First-principles data

According to r2SCAN, As substituting for Bi in Sc2BiO2 (space group I4/mmm) (1 in 5) has a lattice constant a of 3.665 Å, a lattice constant c of 12.68 Å, a mean distance from the doped site to its 20 nearest neighbours of 3.648 Å and a change in volume per atom of -0.514 %. According to r2SCAN, BaCa3Pd (space group Pm-3m, no. 221) has a lattice constant a of 5.796 Å. According to r2SCAN, the Ga_Zn defect in Cu2Sc3Zn3 (space group P-62m, no. 189) (on 1 of 9 sublattice sites) has a lattice constant a of 6.678 Å, a lattice constant c of 3.559 Å, a mean distance from the doped site to its 10 nearest neighbours of 2.837 Å and a change in volume per atom of 0.112 %. At the r²SCAN+D3(BJ) level, BrOYb (space group P4/nmm, no. 129) shows a lattice constant a of 3.731 Å and a density of 7.633 g/cm³. As measured, it has a = 3.78, c = 8.362 Å and a density of 7.504 g/cm³. At the r2SCAN level, the Zr_Hf defect in Ca3Hf2N6Ta (space group C2/m, no. 12) (on 1 of 6 sublattice sites) shows a lattice constant a of 14.53 Å, a lattice constant b of 3.240 Å, a lattice constant c of 6.710 Å, a mean distance from the doped site to its 6 nearest neighbours of 2.248 Å and a change in volume per atom of 0.249 %. According to HSE06, MgPb2S3 (space group P-3m1, no. 164) has a lattice constant a of 4.022 Å, a lattice constant c of 10.06 Å, a density of 6.301 g/cm³, a mean distance to the nearest neighbour of 2.819 Å and a shortest distance between two atoms of 2.699 Å. At the r2SCAN level, the N_O defect (next to 2 Ir and 1 W) in IrO5W (space group Amm2, no. 38) (on 1 of 20 sublattice sites) shows a lattice constant a of 3.760 Å, a lattice constant b of 3.919 Å, a lattice constant c of 12.35 Å, a mean distance from the doped site to its 3 nearest neighbours of 1.954 Å and a change in volume per atom of -0.002 %. At the r2SCAN level, BSn3Zr5 (space group P63/mcm, no. 193) shows a lattice constant a of 8.547 Å and a lattice constant c of 5.831 Å. At the r2SCAN level, the Nb_Sc defect (3-fold site) in C2SbSc3 (space group P63/mmc, no. 194) (on 1 of 18 sublattice sites) shows a lattice constant a of 3.368 Å, a lattice constant c of 20.03 Å, a mean distance from the doped site to its 3 nearest neighbours of 2.060 Å and a change in volume per atom of -1.291 %. According to r2SCAN, CScSeY (space group P-3m1, no. 164) has a lattice constant a of 3.644 Å and a lattice constant c of 12.78 Å. At the r²SCAN+D3(BJ) level, Cu substituting for Ta (site 1 of 2) in 6R-TaSe2 (space group R3m) (1 in 8) shows a lattice constant a of 3.488 Å, a lattice constant c of 37.65 Å, a mean distance from the doped site to its 6 nearest neighbours of 2.544 Å and a change in volume per atom of 0.724 %. At the r2SCAN level, Sc5Te8 (space group C2/m, no. 12) shows a lattice constant a of 13.66 Å, a lattice constant b of 8.262 Å and a lattice constant c of 9.793 Å. According to r²SCAN+D3(BJ), Te substituting for Se in ZrSn2S4Se2 (space group C2/m) (1 in 12) has a lattice constant a of 13.93 Å, a lattice constant b of 3.723 Å, a lattice constant c of 8.764 Å, a mean distance from the doped site to its 3 nearest neighbours of 2.869 Å and a change in volume per atom of 0.947 %. At the r2SCAN level, the Ba_Sr defect in Au3SnSr2Zn4 (space group P-4m2, no. 115) (12.5% Ba doping) shows a lattice constant a of 4.459 Å, a lattice constant c of 11.00 Å, a mean distance from the doped site to its 16 nearest neighbours of 3.500 Å and a change in volume per atom of 0.815 %. At the r²SCAN+D3(BJ) level, CrSiTe3 (space group R-3, no. 148) shows a lattice constant a of 6.796 Å and a lattice constant c of 20.77 Å. When it is measured, a = 6.76, c = 20.67 Å (rhombohedral layered, hexagonal setting, X-ray diffraction). At the r2SCAN level, the Cd_Sn defect in O4SnSr2 (space group P42/ncm, no. 138) (on 1 of 4 sublattice sites) shows a lattice constant a of 5.815 Å, a lattice constant c of 12.49 Å, a mean distance from the doped site to its 6 nearest neighbours of 2.148 Å and a change in volume per atom of 1.407 %.